1. 4H-ZnS, -1% uniaxial strain parallel to [0001]: r2SCAN V/N 19.5 Å^3/atom [lab value: unstrained ZnS (4-layer polytype, P63mc): volume = 19.81 Å³/atom (diffraction)]
2. AlNbO4 in F-43m: r2SCAN lattice constant a 8.273 Å, ρ_calc 2.157 g/cm³, nearest-neighbor distance averaged over all atoms 1.762 Å
3. ScAgSnS3 in Cmc21: HSE06 ρ_calc 4.405 g/cm³, nearest-neighbor distance averaged over all atoms 2.496 Å, lattice constant a 3.748 Å, b lattice parameter 14.48 Å, lattice parameter c 10.21 Å, mean Ag–neighbor distance (4 nearest neighbors) 2.749 Å
4. V3CrSe8 in P-3m1: rVV10 (remark: doubtful: two programs disagree under rVV10) net magnetic moment μ 0.01 Bohr magnetons per atom
5. Cu2GeS2Se in Imm2, -1% equibiaxial strain in (001): WC density of states N(E) averaged over approximately EF ± 0.2 eV 0.057 states/eV per atom
6. Rb6Au4BrCl in I4/mmm: HSE06 calculated band gap 1.24 eV
7. In4Se5S in Cm, +1.2% uniaxial strain parallel to [010]: LDA V/N 24.0 Å^3/atom
8. Sr2Fe2OS2Cl2 in I4/mmm, -2% uniaxial strain along [001]: r2SCAN+SOC density of states N(E) averaged over approximately EF ± 0.2 eV 0.354 states/eV per atom, largest single-site spin moment (m_max) 3.571 Bohr magnetons, largest absolute orbital contribution to an atom's magnetic moment 0.039 Bohr magnetons
9. TaAs in I41md: SevenNet-0+D3(BJ) (machine-learned potential) (remark: without LO-TO splitting) maximum zone-center phonon frequency (no LO-TO splitting) 228 cm^-1 [lab value: highest zone-centre phonon = 260.9 cm⁻¹ (non-centrosymmetric body-centred tetragonal, single crystal, 300 K, polarized Raman scattering)]
10. LaTe2 in C2/m: r2SCAN lattice constant a 9.138 Å, b lattice parameter 5.807 Å, lattice parameter c 8.601 Å, ρ_calc 5.831 g/cm³, nearest-neighbor distance averaged over all atoms 3.122 Å, interaxial angle β in the conventional cell 100.4 deg [lab value: LaTe2 (Fe2As structure, P4/nmm): density = 6.82 g/cm³]
11. Sn3Se4TeS in Cm: r2SCAN+rVV10+SOC reciprocal of the direction-averaged inverse hole effective mass 0.454 mₑ
12. Cs4TeSeS4 in Cm: PBEsol reciprocal of the direction-averaged inverse hole effective mass 2.655 mₑ, GH 8.87 GPa, isotropic Young's modulus in the Voigt–Reuss–Hill (VRH) scheme 22.19 GPa, maximum zone-centre phonon frequency ω_max of the modelled cell 355.3 cm^-1, formation energy referenced to the Cmc21 phases of Cs2SeS2 and Cs2TeS2 0.907 meV/atom, Poisson's ratio (Voigt–Reuss–Hill average) 0.251